DFT results

Formula  Symmetry  System  Theory  Remark  Result  lab value
GeTe  -  two-dimensional crystal  rev-vdW-DF2  -  calculated smallest direct gap 0.969 eV  -
AlYO₃  Imma, no. 74  +1% (001) biaxial strain  DFT-PBEsol  -  volume 10.2 Å³/atom  unstrained AlYO3 (P63/mmc): volume = 12.34 Å³/atom (diffraction)
Ba2PbSnO6  P4/mmm  -  DFT-PBE  doubtful  density of states within about 0.2 eV of the Fermi level 0.056 states/eV per atom  -
Ga₃SbAs₂  I4̄m2, no. 119  -  PBEsol0  -  calculated smallest direct gap 1.399 eV  -
Mn₃Cr₃O₈  P1̄, no. 2  -  PBE+U  -  net moment 0.07 μB/atom  -
zinc-blende AlP  F4̄3m, no. 216  -  DFT-r2SCAN  -  bulk modulus 91 GPa  bulk modulus = 95 GPa
ZnCuS₂  Pmc2₁, no. 26  -  PET-OMAD-S (machine-learned potential)  -  volume 18.0 Å³/atom  -
NaCl-type LaTe  -  +1.5% biaxial strain in (110), no Poisson relaxation  DFT-r2SCAN  -  mean distance to the nearest neighbour 3.270 Å; shortest distance from Te to its first shell of neighbours 3.270 Å; longest distance from Te to its first shell of neighbours 3.294 Å  -
3R-MoTe₂  R3m, no. 160  -  DFT (LDA)  -  calculated band gap 0.72 eV  MoTe2 (phase not stated): band gap = 1.0 eV (approximate)
Sn2SSe  P4/mmm  -  PET-OMAD-S (machine-learned potential)  -  volume 25.0 Å³/atom  -
WRe  Cmmm  -2% biaxial strain in the (100) plane  DFT-PBEsol  -  density of states within about 0.2 eV of the Fermi level 0.816 states/eV per atom; mean Fermi velocity 7.210 10⁵ m/s; energy relative to the unstrained cell 18.26 meV/atom; mean in-plane stress, positive in tension -9.591 GPa  -
NbSSe  -  two-dimensional crystal  DFT-PBEsol  -  mean distance to the nearest neighbour 2.499 Å; height between the outermost atoms 3.220 Å; lattice constant a 3.360 Å; mean distance from the Nb site to its 6 nearest neighbours 2.523 Å  -
delafossite AlCuO₂  R3̄m, no. 166  -0.8% (0001) biaxial strain  WC  doubtful  hole mass (harmonic mean over directions) 1.101 m_e  unstrained AlCuO2 (delafossite 3R, R-3m): hole mass = 0.9 m_e (single crystal, in the basal plane, 300 K, ARPES)
Cd₂Zn₂LaNaP₄  Pm, no. 6  +3% axial strain in the [010] direction  HSE06@PBE  -  calculated smallest direct gap 1.108 eV  -
Cu2ZnSnO4  P-3m1  -  MACE-MPA-0 (machine-learned potential)  -  lowest optical phonon at the zone centre (negative if imaginary) 41.15 cm⁻¹  -
BiMn₂CuSe₄  Cm, no. 8  +1% axial strain in the [010] direction  DFT-PBEsol  -  mean electron mass 0.89 m_e  -
zinc-blende TiC  F-43m  -  GW (G₀W₀@PBEsol)  -  calculated band gap 0.91 eV  -
ordered Hf₀.₁₂₅Ti₀.₈₇₅Si  Cm, no. 8  -2.4% axial strain in the [010] direction  PET-OMat-S (machine-learned potential)  -  volume 15.1 Å³/atom  -
AuMg  Pm3̄m, no. 221  with the lattice vectors of LiAu  DFT-PBEsol  doubtful  mean Fermi velocity 13.90 10⁵ m/s  -
Sc3Al2N5  R-3m  +1.6% biaxial strain in the (0001) plane  mBJ  -  calculated band gap 1.43 eV  -
SnIn₄Au₃  P4mm, no. 99  -  rev-vdW-DF2  -  calculated band gap 0.00 eV  -
AlGa₂As₃  P3m1, no. 156  +1.6% (0001) biaxial strain  PET-OMAD-S+D3(BJ) (machine-learned potential)  -  lowest optical phonon at the zone centre (negative if imaginary) 52.05 cm⁻¹  -
In2Al4N5P  P3m1  +1% biaxial strain in the (0001) plane  DFT-PBEsol  -  lattice constant a 3.386 Å; lattice constant c 16.48 Å; density 4.452 g/cm³; mean distance to the nearest neighbour 1.960 Å; shortest distance from Al to its first shell of neighbours 1.869 Å; longest distance from Al to its first shell of neighbours 2.024 Å  -
HfLaNO₂  Pmma, no. 51  at 9 gigapascals  MACE-MPA-0+D3(BJ) (machine-learned potential)  -  volume 13.3 Å³/atom  -